| formula | symmetry | system | method | remark | result | expt. |
|---|---|---|---|---|---|---|
| Cd2HgS3 | I-4m2 | ε_biax = +1% in the (001) plane | PET-OMat-S+D3(BJ) (machine-learned potential) | without LO-TO splitting | highest-frequency Γ mode without LO–TO splitting 275 cm⁻¹ | - |
| MoNbAg2Al4 | Pmm2 | ε_biax = -1.6% in the (100) plane | DFT (PBEsol) | - | a-axis length 3.924 Å; b-axis length 3.861 Å; cell parameter along the c axis 8.299 Å; mass per unit volume 6.769 g/cc; average nearest-neighbor distance 2.730 Å; minimum first-shell coordination distance d_min of Ag 2.700 Å | - |
| WMnB8 | P2/m | - | DFT (PBEsol) | - | formation energy per atom -0.2 eV atom⁻¹ | - |
| PtNi3Si4 | Pm | -1.6% biaxial strain in the (001) plane | PW91 | - | DOS within ~0.4 eV of EF 0.289 states/eV per atom | - |
| MgHg2PbS4 | P3m1 | - | PBE+D3 | doubtful: it includes the strain energy of another functional's geometry | formation energy per atom -0.7 eV atom⁻¹ | - |
| VReS4 | P-6m2 | - | r2SCAN+rVV10 | - | DOS within ~0.2 eV of EF 0.930 states/eV per atom | - |
| VSnPtSe6 | P3m1 | - | DFT (r2SCAN) | - | DOS within ~0.2 eV of EF 0.337 states/eV per atom; spin polarization near the Fermi level 73.75 %; max. atomic spin moment ms 1.605 Bohr magnetons | - |
| NiSb2 | Pnnm | +1.6% biaxial strain in the (010) plane | DFT (r2SCAN) | - | average volume per atom 22 Å³/atom | unstrained NiSb2 (Pnnm): volume = 20.95 Å³/atom (diffraction) |
| Sc3BN4 | Cmc21 | - | DFT (PBE) | - | hole eff. mass (directional harmonic avg.) 1.165 m₀ | - |
| CdHgSTe | R3m | ε_biax = +3% in the (0001) plane | PET-OMAD-S (machine-learned potential) | - | energy relative to the unstrained structure 12.62 meV atom⁻¹; average in-plane stress (tensile positive) 2.172 GPa | - |
| 2H-SnS2 | - | +5.4% [1-100]/[0001] shear strain | PBE+D3(BJ) | - | energy relative to the unstrained structure 2.017 meV atom⁻¹; τ_shear 0.486 GPa | - |
| Li3AuCl4 | I4/mmm | - | DFT (PBE) | - | average volume per atom 19 Å³/atom | - |